Calculated properties

SnPb7Te8 [Fm-3m] by r2SCAN+rVV10 → magnetic moment 0.00 Bohr magnetons per atom
Sc8ZrN6 [R-3], neutral N vacancy, N-rich by r²SCAN → defect formation energy 5.01 eV
Pt2CaGe2 [P4/nmm], (1 0 1) surface plane by r²SCAN → E_vac − E_F 3.29 eV
AuPd6Fe [P4/mmm], (1 1 2) surface plane by RPBE → RPBE adsorption energy of H -0.38 eV
Cd2SiS4 [I-4] by r2SCAN+rVV10 → computed band gap 2.51 eV
BaAs2 [Pc] by r²SCAN → magnetic moment 0.00 Bohr magnetons per atom
HfMoAl [Amm2] by r²SCAN → elongation of the equilibrium crystal habit 1.03, flatness of the crystal's equilibrium form 1.034, Wulff-averaged surface energy 2.28 J/m², E_f of a 5 nm nanoparticle -0.046 eV per atom, equilibrium morphology sphericity 0.98
CdTiO3 [Pna21] by HSE → computed band gap 3.94 eV [measured: CdTiO3 (Pnma): band gap 2.8 eV (powder, diffuse reflectance)]
NbCuO3 [C2/m], W(Cu) defect by r2SCAN, against HSE06's band edges → ionisation energy of the defect's deepest level with respect to the closer band edge 0.78 eV, defect-related photoluminescence (PL) peak energy 0.84 eV, classical capture barrier 0.31 eV
carbon dioxide [Pa-3], Ga(C) defect by the study of a defect (r2SCAN+rVV10, along one configuration coordinate) (remark: relaxed again to a volume 8% smaller than its try's) → FWHM of the defect emission band at room temperature 0.90 eV, Huang-Rhys factor of the defect 7.6
Ho2C2Se [C2/c], (1 0 1) surface plane by r²SCAN → surface formation energy 0.75 J/m²
Tl3LiO2 [P-1] by r²SCAN → formation energy from the elements -0.91 eV per atom
Ag8Hf4SbO32P7 [P1] by r2SCANh → mean atomic volume 14.5 Å³ per atom
NbInO3 [Fd-3m] by HSE → formation energy from the elements -2.13 eV per atom
CoMg [Fd-3m], (1 1 1) surface plane by r²SCAN → surface formation energy 1.15 J/m²
Ir3Ni [I4/mmm] by r²SCAN → formation energy from the elements 0.01 eV per atom